Computed values

Cs2Au2I3Cl3 in No. 42, -1.2% uniaxial strain parallel to [001] by HSE06@PBE → calculated E_g^dir 1.106 eV
CdMg4O5 in No. 119, -2.4% isotropic strain within the (001) plane by DFT-LDA → calculated E_g^dir 1.796 eV
InCu7O4 in No. 10, +3% isotropic strain within the (100) plane by PBE0 → calculated E_g^dir 2.165 eV
WSSe in No. 164 by GFN1-xTB (tight binding) (remark: doubtful: it relaxed to a cell whose proportions differ from the given one's by over 8%) → calculated E_g^dir 2.041 eV [experiment: WSSe (alloy, P63/mmc): optical gap = 1.77 eV (1 layer, micro-photoluminescence peak)]
GaAl3Se6 in No. 8 by DFT (PBEsol) → calculated E_g^dir 1.234 eV
BaPbSn2O6 in Amm2 by HSE06@PBE → calculated E_g^dir 2.933 eV
Zn5S2Se2Te in I-4m2 by HSE06 hybrid DFT → calculated E_g^dir 2.049 eV
3C-SiC in F-43m, -3% biaxial strain in the (001) plane by PBE+D3 → calculated E_g^dir 4.521 eV [experiment: unstrained SiC (3C, F-43m): smallest direct gap = 6.0 eV (298 K)]
Ba2SrHf3O9 in No. 25 by HSEsol → calculated E_g^dir 5.354 eV
zinc-blende CdSe in F-43m by DFT (PBEsol) → calculated E_g^dir 0.475 eV [experiment: band gap = 1.71 eV (zinc blende)]
PbNb2O6 in R3 by HSE06@PBE → calculated E_g^dir 4.605 eV
BN in Fm-3m by MS2 → calculated E_g^dir 6.283 eV [experiment: BN (hexagonal (layered), P63/mmc): smallest direct gap = 6.42 eV (film, 300 K, photocurrent excitation spectroscopy)]